When Sr2TaMoO6 (No. 87) is calculated with r2SCAN+U, the formation energy is -3.10 eV/atom.
When the (100) surface of NiGeSe (Pca21) (no spin) is calculated with DFT-r2SCAN, the surface energy is 0.79 J/m2.
When LiAlSn2F12 (No. 163) is calculated with DFT-r2SCAN, the net magnetic moment is 0.00 μB/atom.
When the (110) Cs2NaYBr6 surface (No. 14) is calculated with DFT-r2SCAN, the surface energy is 0.19 J/m2.
We ran r2SCAN, averaged at 300 K, over all directions on Na2SrGeS4 (I-42m) and found that its mean hole mass is 1.53 mₑ.
When the (001) Li2NiZnSb2 surface (No. 33) is calculated with RPBE, the adsorption energy of H by RPBE is 0.32 eV.
When Mo2SeS3 (P3m1) is calculated with DFT-HSE06, the theoretical least direct gap is 1.62 eV and the theoretical band gap with spin-orbit coupling is 1.15 eV. Experimentally, Mo2SeS3 (alloy, P63/mmc) has an optical gap of 1.79 eV (1 layer, photoluminescence).
When MgAl2Te3Se (No. 39) is calculated with r2SCAN+rVV10, the bulk modulus is 34 GPa.
When CsAuTe (No. 51) is calculated with DFT-r2SCAN, the volume is 41.0 Å³/atom. Experimentally, CsAuTe (Pmma) has a volume of 39.55 Å³/atom (diffraction).
We ran PBE0 on Na7EuBe8SiO4(AsO4)7 (No. 5) and found that its theoretical band gap is 3.08 eV.
We ran DFT-r2SCAN on NbMo3Co4Si4 (No. 1) (remark: the magnetic order is undecided) and found that its largest atomic moment is 0.24 μB, its magnetisation is 0.00 T, its size of the spin polarisation at Fermi level is 0.00 % and its lead of parallel spins over the best other order is -1 meV per magnetic atom.
We ran r2SCAN+rVV10 on Ge (germanium) (No. 65) and found that its density is 5.28 g/cm³, its cohesive energy is 3.98 eV/atom and its states at Fermi level is 0.081 per eV per atom. In the lab, Ge (Fd-3m) shows a cohesive energy of 376.6 kJ/mol (enthalpy of atomisation). In the lab, Ge (diamond, Fd-3m) shows a density of 5.32 g/cm³ (298 K).
When the (21-34) AlV3O6 surface (No. 148) is calculated with DFT-r2SCAN, the ionization energy is 3.95 eV.
When interstitial H in W2MoGeSi5 (Fmm2) is calculated with DFT-r2SCAN, the change of the cell's net moment with one H atom added is 0.00 μB.
When the (21-30) surface of Er6Pd2Si (P-62m) is calculated with r2SCAN+rVV10, the surface energy is 1.28 J/m2.
When the (310) Ir3CuBe4 surface (No. 229) is calculated with DFT-r2SCAN, the surface energy is 2.60 J/m2.